revPBE+D3 run on K2EuSiSe5 (P21/c, no. 14) finished: V/N = 27.2 Å³/atom [expt.: volume = 28.44 Å³/atom (171 K, diffraction)]